{"compound": "Co-Ag compound CoAg", "space_group": "No. 187", "system": "(11-20) slab, 8.0 Å thin film", "method": "DFT-PBE", "total magnetic moment per atom [μ_B/atom]": 0.85}
{"compound": "Na₆SO₅", "space_group": "No. 143", "method": "DFT-r2SCAN", "formation energy referenced to the P-62m phases of NaO and NaS [meV/atom]": 11.54}
{"compound": "BaSr₂Zr₂SnO₉", "space_group": "No. 65", "method": "DFT-PBEsol", "electron band mass [m_e]": 0.52}
{"compound": "Ge3As4", "space_group": "P-43m", "system": "neutral As vacancy, 28-atom cell, Ge-rich", "method": "DFT-PBE", "defect formation energy [eV]": 1.58}
{"compound": "SrSiN₂", "space_group": "No. 14", "method": "DFT-PBE", "calculated lowest direct band-gap energy E_dir [eV]": 3.145, "measured": "optical gap 4.2 eV (roughly, at an unstated temperature)"}
{"compound": "SiGe₃", "space_group": "No. 115", "system": "neutral vacancy on the Si sublattice (VSi), 32-atom supercell, Si-rich conditions", "method": "DFT-r2SCAN", "defect formation energy [eV]": 3.15}
{"compound": "HfGeO₄", "space_group": "No. 65", "method": "DFT-PBE", "atomic volume [Å³/atom]": 11.3, "measured": "HfGeO4 (I41/a): volume 10.34 Å³/atom (diffraction)"}
{"compound": "aluminum oxide (Al₂O₃)", "space_group": "No. 160", "system": "neutral vacancy on the O sublattice (VO) (site 2 of 3), 35-atom supercell, O-rich conditions", "method": "DFT-r2SCAN", "defect formation energy [eV]": 7.26}
{"compound": "In₂GaP₂As (010)", "space_group": "No. 44", "system": "4.2 Å thin film", "method": "PBE+D3(BJ)", "remark": "doubtful: it includes the strain energy of another functional's geometry", "surface energy [J/m^2]": 0.65}
{"compound": "GaGeTe", "system": "neutral Te antisite on the Ge site (TeGe) in a sheet, 24-atom cell, μ_i = μ_i(pure element)", "method": "DFT-PBE", "defect formation energy [eV]": 1.33}
{"compound": "Pt₄SSe₆Te", "space_group": "No. 156", "system": "Cl dopant on a Se site (ClSe) (site 3 of 6), 1-in-24 replacement", "method": "PBE+D3(BJ)", "unit-cell edge length a [Å]": 3.786, "c [Å]": 19.34, "average nearest-neighbor distance at the 3-coordinate dopant site [Å]": 2.589, "atomic volume change ΔΩ/Ω_0 [%]": 0.276}
{"compound": "lanthanum aluminum hydride (LaAlH₆)", "space_group": "No. 166", "system": "(11-20) slab, 9.7 Å thin film", "method": "DFT-PBEsol", "ionization energy [eV]": 5.21}
{"compound": "PbSbAsO₆ (11-20)", "space_group": "No. 149", "system": "10.4 Å thin film", "method": "HSE06@PBE", "calculated band gap [eV]": 3.84}
{"compound": "ilmenite-type LiTaO₃", "space_group": "No. 148", "method": "DFT-r2SCAN", "reciprocal of the direction-averaged inverse hole effective mass [m_e]": 1.718}
{"compound": "hafnium zirconium oxide (HfZrO₄)", "space_group": "No. 59", "method": "DFT-PBE", "unit-cell edge length a [Å]": 3.612, "b-axis length [Å]": 3.612, "c [Å]": 10.52, "density [g/cm^3]": 8.073, "average nearest-neighbor distance ⟨d_NN⟩ [Å]": 2.076, "minimum atomic pair distance r_min [Å]": 2.073}
{"compound": "maldonite (Au₂Bi)", "system": "neutral vacancy on the Au sublattice (VAu), 24-atom supercell, Bi-rich conditions", "method": "optB86b-vdW", "remark": "doubtful: it includes the strain energy of another functional's geometry", "defect formation energy [eV]": 0.86}
{"compound": "NiCuAl3", "space_group": "P-3m1", "method": "SevenNet-l3i5 (machine-learned potential)", "elastic stiffness c44 [GPa]": 41.73, "Hill-averaged Poisson ratio": 0.343, "longitudinal sound speed in the polycrystalline material [km s⁻¹]": 6.370, "transverse wave speed c_T in a polycrystalline solid [km s⁻¹]": 3.112, "Θ_D (elastic) [K]": 428.9}
{"compound": "La-Au compound LaAu", "space_group": "No. 63", "system": "(010) slab, 11.4 Å thin film", "method": "DFT-PBEsol", "near-Fermi-level density of states (DOS, window half-width ≈ 0.2 eV) [states/eV per atom]": 1.018}
{"compound": "SnSi₂Ge₃ (11-20)", "space_group": "No. 156", "system": "H-terminated 6.2 Å slab", "method": "DFT-PBE", "z_max − z_min of the non-H nuclei in the slab [Å]": 4.360, "smallest separation between two non-hydrogen atoms [Å]": 2.375}
{"compound": "Te₂GeO₆", "space_group": "No. 14", "method": "DFT-PBEsol", "unit-cell edge length a [Å]": 5.246, "b-axis length [Å]": 6.888, "c [Å]": 8.932}
{"compound": "HfSSe", "system": "sheet", "method": "DFT-HSE06", "electron affinity χ [eV]": 4.96}
{"compound": "HfZrGe2O8", "space_group": "I-4m2", "method": "MACE-MPA-0 (machine-learned potential)", "atomic volume [Å³/atom]": 12.0}
{"compound": "ilmenite-type MgGeO3", "space_group": "R-3", "system": "(0001) surface, 13.8 Å film", "method": "PBE+rVV10L", "electron affinity χ [eV]": 2.06}
{"compound": "Ga-Al compound Ga₂Al₃", "space_group": "No. 12", "method": "DFT-PBE", "ΔE_f [eV/atom]": 0.03}
{"compound": "tungsten titanium oxide (WTiO₄)", "space_group": "No. 14", "system": "(001) slab, 9.9 Å thin film", "method": "optB88-vdW", "remark": "doubtful: it includes the strain energy of another functional's geometry", "surface energy [J/m^2]": 1.13}
{"compound": "VO2", "system": "(001) film, about 7 Å thick, with Ti for the outermost V", "method": "DFT (LDA)", "near-Fermi-level density of states (DOS, window half-width ≈ 0.2 eV) [states/eV per atom]": 0.483, "degree of spin polarisation around E_F [%]": 48.45, "largest atomic spin magnetic moment [Bohr magnetons]": 0.869}
{"compound": "ZrGeTe₄", "space_group": "No. 36", "system": "2D slab, 1-layer", "method": "PBE+D3(BJ)", "electron affinity χ [eV]": 3.99}
{"compound": "PdCoOS", "space_group": "No. 160", "system": "N dopant on an O site (NO), 1-in-7 replacement", "method": "DFT-PBEsol", "near-Fermi-level density of states (DOS, window half-width ≈ 0.4 eV) [states/eV per atom]": 0.575}
{"compound": "rucklidgeite (PbBi₂Te₄)", "method": "rev-vdW-DF2", "atomic volume [Å³/atom]": 34.7}
{"compound": "indium gallium zinc oxide (InGaZnO₄)", "space_group": "No. 160", "system": "neutral vacancy on the O sublattice (VO) (next to 1 Ga and 3 Zn), 28-atom cell, μ_i = μ_i(pure element)", "method": "DFT-PBE", "remark": "doubtful: it includes the strain energy of another functional's geometry", "defect formation energy [eV]": 4.21}
{"compound": "GeSiO₄ (110)", "space_group": "No. 109", "system": "4.3 Å thin film", "method": "HSE06@PBE", "calculated band gap [eV]": 4.89}
{"compound": "MoSSe", "space_group": "P-6m2", "system": "neutral S-on-Mo antisite (next to 6 Se), 24-atom cell", "method": "rVV10", "remark": "doubtful: the moment doesn't fit the electron count, so bands are partly filled on this k-mesh", "net spin magnetization integrated over the cell [Bohr magnetons]": 0.615, "largest atomic spin magnetic moment [Bohr magnetons]": 0.227}